Calculated properties

We ran PBE+D3(BJ) on aluminium trichloride (C2/m, monoclinic) ((001) in-plane biaxial strain of -2.4%) and found that its m_e* is 0.96 m₀. We ran PBE+D4 on CuAsF4 (Cmmm, orthorhombic) (under 12 GPa pressure) and found that its magnetic moment is 0.04 μB/atom. We ran DFT-LDA on Si7Ge4Sn3 (Cm, monoclinic) and found that its calculated smallest valence-to-conduction band gap at the same k-point is 0.269 eV. We ran GW (G0W0 from PBE) on ordered Sc0.5Al0.5N (P-6m2, hexagonal) (keeping the InAlN2 lattice) and found that its calculated smallest valence-to-conduction band gap at the same k-point is 2.603 eV. When 24R-carborundum (uniaxial [11-20] strain of +1.5%, laterally clamped) is calculated with PET-OMat-S (machine-learned potential), the strain energy per atom is 3.467 meV atom⁻¹ and the uniaxial stress (tension positive) is 6.890 GPa. When diantimony tritelluride (R-3m, rhombohedral) ((0001) in-plane biaxial strain of +2%) is calculated with PBE+D3(BJ) (remark: without LO-TO splitting), the ω_max(Γ) is 160 cm⁻¹. Experimentally, unstrained Sb2Te3 (R-3m) has a highest zone-centre phonon of 166.4 cm⁻¹ (Raman). When ordered Ba0.5Ca0.5MgZn (Amm2, orthorhombic) (+2% (100) biaxial strain, out-of-plane dimension fixed) is calculated with GGA-PBE, the mean nearest-neighbour (NN) spacing is 3.090 Å, the minimum first-shell distance around Mg is 2.904 Å and the distance from Mg to its farthest first-shell neighbor is 3.689 Å. We ran GGA-PBEsol on Zn3SeTe2 (I-4m2, tetragonal) (uniaxial strain ∥ [001]: +1.2%) and found that its calculated smallest valence-to-conduction band gap at the same k-point is 0.985 eV. We ran GGA-PBE on WTiO4 (Cmmm, orthorhombic) ((010) in-plane biaxial strain of +1%) and found that its density of states within about 0.2 eV of the Fermi energy is 0.633 states/eV per atom. We ran r²SCAN on TiTaC2 (R-3m, rhombohedral) (keeping the ZrTaC2 lattice) and found that its density of states within about 0.2 eV of the Fermi energy is 0.330 states/eV per atom and its mean Fermi speed is 6.402 10⁵ m/s. When 8H-zinc monosulfide ((0001) in-plane biaxial strain of +2.4%) is calculated with r²SCAN, the atomic volume is 20.2 Å³ per atom. Experimentally, unstrained ZnS (8-layer polytype, P63mc) has a volume of 19.71 Å³/atom (diffraction). When Cd4HfSnO8 (P2/m, monoclinic) (+1% (010) biaxial strain, out-of-plane dimension fixed) is calculated with MACE-MPA-0 (machine-learned potential), the strain energy per atom is 2.514 meV atom⁻¹ and the ⟨σ_∥⟩ (tension positive) is 2.937 GPa.